{"compound": "GeC2Si5", "space_group": "Amm2", "method": "DFT-PBEsol", "lattice constant a [Å]": 3.382, "lattice constant b [Å]": 6.909, "lattice constant c [Å]": 10.14}
{"compound": "MgZn2-type Mg2Ba (10-10) surface", "system": "5.7 Å thin film", "method": "DFT-PBEsol", "surface energy [J/m2]": 0.52}
{"compound": "GaAl3N4", "space_group": "Cm", "method": "DFT-PBE", "theoretical smallest direct gap [eV]": 3.507, "observed": "GaAl3N4 (alloy, P63mc): band gap = 5.2 eV (film, doped, 295 K, photoluminescence)"}
{"compound": "Pt2Sn2S7Se", "space_group": "Cm", "method": "PBE+D3(BJ)", "mean electron mass [m_e]": 0.45}
{"compound": "In2AsSb (11-20) surface", "space_group": "P3m1", "system": "6.7 Å thin film", "method": "DFT (LDA)", "ionization energy [eV]": 5.12}
{"compound": "SnSi3", "space_group": "R3m", "system": "neutral Si vacancy (next to 3 Si and 1 Sn), 28-atom cell, Si-rich", "method": "DFT (LDA)", "remark": "doubtful: it includes the strain energy of another functional's geometry", "defect formation energy [eV]": 2.56}
{"compound": "WRh3", "space_group": "P63/mmc", "system": "(0001) surface, 10.8 Å film", "method": "DFT (LDA)", "density of states within about 0.2 eV of the Fermi level [states/eV per atom]": 1.025}
{"compound": "Al3In4P5As2", "space_group": "Cm", "system": "neutral P-on-As antisite defect (next to 1 Al and 3 In), periodic cell with 42 atoms", "method": "HSE06@PBE", "theoretical widest gap near the Fermi level [eV]": 1.810, "theoretical gap between filled and empty levels [eV]": 1.810}
{"compound": "GaS", "system": "Br substituting for S in a sheet, 1 in 18", "method": "DFT-PBEsol", "remark": "doubtful: the moment doesn't fit the electron count, so bands are partly filled on this k-mesh", "net spin moment of the cell [μB]": 0.556, "largest spin moment on one atom [μB]": 0.056}
{"compound": "Ni2SSe", "space_group": "P-6m2", "method": "DFT-PBEsol", "energy of formation [eV/atom]": -0.32}
{"compound": "SrIn2SbP", "space_group": "P63mc", "system": "(11-20) surface, 8.8 Å film", "method": "MACE-MPA-0 (machine-learned potential)", "surface energy [J/m2]": 0.49}
{"compound": "AlGaSb2", "space_group": "C2/m", "system": "neutral H interstitial, periodic cell with 32 atoms", "method": "DFT-PBE", "density of states within about 0.4 eV of the Fermi level [states/eV per atom]": 0.390}
{"compound": "CuAgTi4 (110) surface", "space_group": "P4/mmm", "system": "8.2 Å thin film", "method": "DFT-r2SCAN", "density of states within about 0.2 eV of the Fermi level [states/eV per atom]": 1.338}
{"compound": "β-Ge3N4", "method": "DFT-HSE06", "theoretical band gap [eV]": 3.64}
{"compound": "CdO (001) surface", "space_group": "Fm-3m", "system": "7.2 Å thin film", "method": "PBE+D3(BJ)", "work function [eV]": 5.06}
{"compound": "GeSiSO3", "space_group": "P1", "method": "MACE-MPA-0 (machine-learned potential)", "volume [Å³/atom]": 17.5}
{"compound": "Na3AsSe3", "space_group": "P213", "system": "S replacing Se, substitution level 1/12", "method": "DFT-PBE", "remark": "doubtful: it includes the strain energy of another functional's geometry", "substitution energy [eV]": -0.13}
{"compound": "YB6 (111) surface", "space_group": "Pm-3m", "system": "7.1 Å thin film", "method": "DFT-PBE", "theoretical band gap [eV]": 0.00}
{"compound": "SnSSe", "space_group": "P3m1", "system": "Cl replacing S (site 3 of 3), substitution level 1/12", "method": "PET-OMat-S+D3(BJ) (machine-learned potential)", "substitution energy [eV]": -0.69}
{"compound": "Zn2Li2AsP", "space_group": "P-4m2", "method": "PET-OMat-S (machine-learned potential)", "volume [Å³/atom]": 16.8}
{"compound": "InSb (110) surface", "system": "11.4 Å thin film", "method": "DFT (LDA)", "electron affinity [eV]": 4.19, "observed": "electron affinity = 4.59 eV (single crystal, (110) face, photoelectric threshold minus gap)"}
{"compound": "C40 VSi2 (0001) surface", "space_group": "P6422", "system": "4.2 Å thin film", "method": "DFT-PBE", "surface energy [J/m2]": 2.05}
{"compound": "NbMo3Co8", "space_group": "P-4m2", "method": "DFT-r2SCAN", "net moment [μB/atom]": 1.30}
{"compound": "FeB4", "space_group": "Pnnm", "system": "(010) surface, 7.9 Å film", "method": "r2SCAN+rVV10", "remark": "doubtful", "work function [eV]": 5.89}
{"compound": "BiY3O4SeS", "space_group": "Amm2", "method": "DFT-PBEsol", "mean electron mass [m_e]": 0.97}
{"compound": "InAuLa", "space_group": "P-62m", "method": "DFT-PBEsol", "lattice constant a [Å]": 7.716, "lattice constant c [Å]": 4.273, "observed": "a = 7.727, c = 4.315 Å (Fe2P type, X-ray powder diffraction)"}
{"compound": "NiCoFe2B2", "space_group": "Fmm2", "system": "neutral C interstitial, periodic cell with 36 atoms", "method": "DFT-r2SCAN", "density of states within about 0.4 eV of the Fermi level [states/eV per atom]": 0.590, "spin polarisation near the Fermi level [%]": -50.70, "net spin moment of the cell [μB]": 35.18, "largest spin moment on one atom [μB]": 2.309}
{"compound": "Cu2AlSn", "space_group": "P-6m2", "system": "neutral Cu-on-Sn antisite, 32-atom cell", "method": "DFT (LDA)", "density of states within about 0.4 eV of the Fermi level [states/eV per atom]": 0.372}
{"compound": "AlIn", "space_group": "Pm", "method": "DFT-PBEsol", "energy of formation [eV/atom]": 0.13}
{"compound": "HfTiN2", "space_group": "P4/mmm", "system": "(110) surface, 6.6 Å film", "method": "DFT-PBEsol", "surface energy [J/m2]": 1.53}
{"compound": "HgCdSSe", "space_group": "R3m", "system": "neutral Hg-site vacancy, periodic cell with 28 atoms", "method": "DFT-PBE", "remark": "doubtful", "net spin moment of the cell [μB]": 0.444, "largest spin moment on one atom [μB]": 0.039}
{"compound": "Zr2MgO5 (001) surface", "space_group": "Cmcm", "system": "10.4 Å thin film", "method": "DFT-PBE", "ionization energy [eV]": 5.39}